Simulation summary

| compound | space group | case | theory | remark | result | measured |
|---|---|---|---|---|---|---|
| TiNbN2 | Pmm2 | - | PBEsol | - | bulk modulus B0 301 GPa | - |
| Be2GaN2Cl | P-6m2 | on the lattice of Be2LuN2Cl | MS2 | - | theoretical smallest direct gap 1.087 eV | - |
| SnPbGe2Se4 | Pm | +0.75% biaxial strain in the (001) plane | rVV10 | - | effective mass of electrons 0.24 m_0 | - |
| delafossite AgInO2 | No. 166 | - | PBEsol | without LO-TO splitting | highest Γ-point phonon frequency 601 1/cm | highest zone-centre phonon 614 cm⁻¹ (3-layer polytype, powder, Raman) |